We ran WC on BaInVF6 in P3m1 (remark: doubtful) and found that its calculated widest gap near the Fermi level is 1.397 eV.
We ran HSE06 on CsVF3 in Pm-3m and found that its calculated widest gap near the Fermi level is 4.910 eV, its calculated gap between filled and empty levels is 4.910 eV and its largest spin moment on one atom is 2.483 μB.
When an antimony-on-sulfur substitution in Mg6SSe5 in #12 (site fraction 1/4) is calculated with HSE06 (remark: doubtful: a hybrid seldom loses a moment, so this one has probably kept a false state from its start), the calculated widest gap near the Fermi level is 1.535 eV, the calculated gap between filled and empty levels is 0.000 eV, the net spin moment of the cell is 0.000 μB and the largest spin moment on one atom is 0.000 μB.
When Ag2InAlTe4 in #82 is calculated with HSE06, the calculated widest gap near the Fermi level is 1.556 eV and the calculated gap between filled and empty levels is 1.556 eV.
When NaSrLaF6 in #143 is calculated with BEEF-vdW, the calculated widest gap near the Fermi level is 6.185 eV and the calculated gap between filled and empty levels is 6.185 eV.
When AgH4WNS4 in #82 is calculated with HSE06+D3(BJ), the calculated widest gap near the Fermi level is 2.470 eV and the calculated gap between filled and empty levels is 2.470 eV.
When Ga8P3As5 in #8 is calculated with M05, the calculated widest gap near the Fermi level is 2.528 eV and the calculated gap between filled and empty levels is 2.528 eV.
We ran MS-B86bl on a lanthanum-on-hafnium substitution (site 1 of 2) in Hf3SnS8 in #10 (site fraction 1/6) and found that its calculated widest gap near the Fermi level is 0.705 eV and its calculated gap between filled and empty levels is 0.000 eV.
When an iron-on-zirconium substitution in ZrSe3 in #11 (site fraction 1/8) is calculated with revM11, the calculated widest gap near the Fermi level is 4.783 eV, the calculated gap between filled and empty levels is 4.783 eV, the net spin moment of the cell is 4 μB and the largest spin moment on one atom is 3.670 μB. Experiment gives undoped ZrSe3 (ZrSe3 type, P21/m) an optical gap of 1.25 eV.
We ran r²SCAN on a germanium-on-titanium substitution in ramsdellite-type TiO2 (site fraction 1/8) and found that its calculated widest gap near the Fermi level is 2.992 eV and its calculated gap between filled and empty levels is 2.992 eV. Experimentally, undoped TiO2 (phase not stated) has a band gap of 3.2 eV (pure).
When a neutral gallium vacancy in GaAl2Sb3 in #3 (supercell of 24 atoms) is calculated with HSE06, the calculated widest gap near the Fermi level is 0.764 eV and the calculated gap between filled and empty levels is 0.000 eV.
When a gallium-on-zinc substitution in wurtzite-stannite Cu2ZnGeS4 in #31 (Ga doping level: 25%) is calculated with r²SCAN, the calculated widest gap near the Fermi level is 0.509 eV and the calculated gap between filled and empty levels is 0.000 eV. Measurements on undoped Cu2ZnGeS4 (orthorhombic, Pmn21) find a band gap of 2.1 eV.
We ran HSE06 on an aluminum-on-zinc substitution (next to 1 Se and 3 Te) in MgZn3Se2Te2 in #156 (site fraction 1/12) and found that its calculated widest gap near the Fermi level is 1.696 eV and its calculated gap between filled and empty levels is 0.000 eV.
We ran HSE06 on a neutral zinc vacancy (site 1 of 4) in ZnO in #160 (supercell of 32 atoms) and found that its calculated widest gap near the Fermi level is 1.700 eV, its calculated gap between filled and empty levels is 0.357 eV, its net spin moment of the cell is 2 μB and its largest spin moment on one atom is 0.532 μB. In experiments on undoped ZnO (wurtzite, P63mc), the band gap is 3.35 eV (300 K, direct).
We ran DD-RSH-CAM on Ti substituting for Sc (site 1 of 2) in ScGaO3 in R3 (1 in 8) (remark: doubtful) and found that its calculated widest gap near the Fermi level is 4.507 eV.
When MgPb3S4 in #166 is calculated with rSCAN, the calculated widest gap near the Fermi level is 0.600 eV and the calculated gap between filled and empty levels is 0.600 eV.
When a silicon-on-bismuth substitution (site 3 of 4) in Bi4Ta2O11 in #2 (site fraction 1/8) is calculated with HSE06, the calculated widest gap near the Fermi level is 2.833 eV and the calculated gap between filled and empty levels is 0.000 eV.
We ran r²SCAN on Pb substituting for In (next to 4 P) in In3Al3P5Sb in Pm (1 in 6) and found that its calculated widest gap near the Fermi level is 0.380 eV and its calculated gap between filled and empty levels is 0.000 eV.
We ran HSE06 on an isolated sheet of SnPtO4 and found that its calculated widest gap near the Fermi level is 3.837 eV and its calculated gap between filled and empty levels is 3.837 eV.
We ran HSE06 on a selenium-on-chlorine substitution in MgO8Cl2 in #14 (site fraction 1/8) (remark: doubtful: the cell isn't fully relaxed) and found that its calculated widest gap near the Fermi level is 4.271 eV, its calculated gap between filled and empty levels is 2.521 eV, its net spin moment of the cell is 1 μB and its largest spin moment on one atom is 0.727 μB.
When a calcium-on-gallium substitution in 2H-GaS (site fraction 1/16) is calculated with B3PW91, the calculated widest gap near the Fermi level is 1.543 eV, the calculated gap between filled and empty levels is 1.543 eV, the net spin moment of the cell is 1 μB and the largest spin moment on one atom is 0.230 μB. As measured, undoped GaS (P63/mmc) has a band gap of 2.5 eV.
We ran HSE06 on a neutral Li interstitial in In8PAs6Sb in Fmm2 (32-atom cell) and found that its calculated widest gap near the Fermi level is 0.334 eV and its calculated gap between filled and empty levels is 0.000 eV.
We ran HISS on a neutral aluminum-on-indium antisite defect (next to 4 As) in In3AlAs3Sb in #6 (supercell of 32 atoms) and found that its calculated widest gap near the Fermi level is 0.883 eV and its calculated gap between filled and empty levels is 0.883 eV.
When PbMn2I6 in #12 is calculated with rVV10, the calculated widest gap near the Fermi level is 1.216 eV and the calculated gap between filled and empty levels is 1.216 eV.
We ran CAM-B3LYP on BiO2 in #2 and found that its calculated widest gap near the Fermi level is 5.016 eV and its calculated gap between filled and empty levels is 5.016 eV. In experiments on BiO2 (C2/c), the optical gap is 2.0 eV (at an unstated temperature).
We ran DD-PBE0 on an iridium-on-tin substitution in rutile SnO2 (site fraction 1/8) and found that its calculated widest gap near the Fermi level is 2.486 eV, its calculated gap between filled and empty levels is 2.486 eV, its net spin moment of the cell is 1 μB and its largest spin moment on one atom is 0.602 μB. In experiments on SnO2 (P42/mnm), the band gap is 3.6 eV (n-type).
When a lead-on-aluminum substitution (4-fold site) in theta-Al2O3 (site fraction 1/16) is calculated with DD-RSH-CAM (remark: doubtful), the calculated widest gap near the Fermi level is 3.125 eV. In the lab, undoped Al2O3 (θ, C2/m) shows a band gap of 7.4 eV.
When a neutral sulfur vacancy (site 1 of 4) in MgCd2S2Se in #8 (supercell of 36 atoms) is calculated with DSH, the calculated widest gap near the Fermi level is 2.941 eV and the calculated gap between filled and empty levels is 2.941 eV.
We ran PBEsol+D3(BJ) on an indium-on-tin substitution in BaSnO3 in #74 (site fraction 1/6) and found that its calculated widest gap near the Fermi level is 1.332 eV and its calculated gap between filled and empty levels is 0.000 eV. Experimentally, undoped BaSnO3 (perovskite, Pm-3m) has a band gap of 3.1 eV.
We ran LC-ωPBE on a carbon-on-nitrogen substitution (next to 3 Al and 1 Ga) in In2Ga3Al2N7 in #8 (site fraction 1/21) (remark: doubtful) and found that its calculated widest gap near the Fermi level is 6.264 eV.
We ran B3PW91 on an antimony-on-sulfur substitution (site 1 of 3) in monoclinic Ga2S3 in #9 (site fraction 1/24) (remark: doubtful) and found that its calculated widest gap near the Fermi level is 1.448 eV. In experiments on undoped Ga2S3 (Cc), the band gap is 3.2 eV.
When a neutral nitrogen self-interstitial in Ca2VN3 in #36 (supercell of 36 atoms) is calculated with r²SCAN, the calculated widest gap near the Fermi level is 1.331 eV and the calculated gap between filled and empty levels is 1.331 eV.